Simulation summary

compound; space group; case; functional; remark; result; experiment
CuRhYMg; F-43m; -; GGA-PBEsol; -; electrical resistivity at 300 K 28.0 micro-ohm cm; -
ZrBi2SrO6; R3; under 4 GPa; GGA-PBEsol; without LO-TO splitting; top zone-centre optical mode 623 1/cm; -
ScNbS4; P2/c; -; GGA-PBEsol; without LO-TO splitting; top zone-centre optical mode 395 1/cm; -
CuGaSeTe; I212121; +0.8% biaxial strain in the (100) plane; r2SCAN meta-GGA; -; lowest zone-centre optic mode frequency (negative when imaginary) 60.42 1/cm; -
Al2Ga3AsSb4; R3m; -; rev-vdW-DF2; -; electronic DOS in a window of about ±0.2 eV centered on the Fermi energy 0.040 states/eV per atom; -
AgBSnO4; I-4; -; GGA-PBEsol; -; electron effective mass 0.31 m₀; -
PtSn2Se6; P-31m; (0001) in-plane biaxial strain of +1.5%; DFT-LDA; without LO-TO splitting; top zone-centre optical mode 227 1/cm; -
Zn3PbSe2Te2; Amm2; -; r2SCAN meta-GGA; -; electron effective mass 0.30 m₀; -
dicobalt silicide; Fm-3m; (001) in-plane biaxial strain of +2%; HSE06 hybrid DFT; -; computed bandgap 0.00 eV; unstrained Co2Si (Pnma): band gap = 0 eV (metallic, no gap)
Cs3RbTe2; P-4m2; +1.5% biaxial strain in the (001) plane, other dimensions held; GGA-PBEsol; -; "lowest zone-centre optic mode frequency (negative when imaginary) 36.07 1/cm; average ε∞ 3.589; polarization-averaged long-wavelength refractive index 1.894; birefringence n∥ − n⊥ relative to the optic axis -0.004"; -
Pt2Hf2Sr; I4/mmm; -; GGA-PBEsol; -; bulk elastic modulus 111 GPa; -
Sn2Zn2CaSr; P3m1; -; GGA-PBEsol; -; "unit-cell edge length a 4.652 angstrom; unit cell dimension c 7.792 angstrom; D_calc 5.637 g/cm³; average nearest-neighbour interatomic distance 2.870 angstrom"; -
Cd5S2Se3; R3m; under biaxial strain of +1% in the (0001) plane, other dimensions fixed; GGA-PBEsol; -; "energy difference ΔE with respect to the unstrained lattice 2.054 meV/atom; average in-plane stress (tensile positive) 1.208 GPa"; -
Mg2SSe; R-3m; -1% biaxial strain in the (0001) plane; PBEsol+D3(BJ); -; computed bandgap 1.90 eV; -
Cu2Rb2SSe; Amm2; -; GGA-PBEsol; -; bulk elastic modulus 18 GPa; -
tungsten trisulfide; Pmma; -; PET-OMAD-S (machine-learned potential); -; mean atomic volume 28.5 A^3/atom; -
Ag2KCsO4; C2; (001) in-plane biaxial strain of -1%; r2SCAN meta-GGA; -; "lowest zone-centre optic mode frequency (negative when imaginary) 55.95 1/cm; average ε∞ 3.716; polarization-averaged long-wavelength refractive index 1.928"; -
CsSr2NaCl6; R3; -; r2SCAN meta-GGA; -; "lowest zone-centre optic mode frequency (negative when imaginary) 32.55 1/cm; average ε∞ 2.436; polarization-averaged long-wavelength refractive index 1.561; birefringence n∥ − n⊥ relative to the optic axis -0.007"; -
ZrSc3In2Al2; I4mm; -; GGA-PBEsol; -; "speed of sound (longitudinal, polycrystalline) 5.369 km/s; transverse sound velocity vt of the polycrystalline aggregate 3.097 km/s; Debye temperature (elastic) 376.4 K"; -
MnP-type platinum monogermanide; Pnma; (100) in-plane biaxial strain of +0.75%; r2SCAN meta-GGA; -; computed bandgap 0.00 eV; unstrained PtGe (Pnma): band gap = 0 eV (a metal, no gap)
titanium nitride; P-62m; -; GGA-PBEsol; -; mean atomic volume 10.3 A^3/atom; TiN (Fm-3m): volume = 9.49 Å³/atom (diffraction)
AgLa2Sr; P4mm; -; r2SCAN meta-GGA; -; formation energy per atom -0.09 eV/atom; -
rhombohedral AlBiO3; R3c; -; TM; -; formation energy per atom -2.27 eV/atom; -
K3HF2; P-3m1; -; r2SCAN meta-GGA; -; formation energy per atom -2.04 eV/atom; -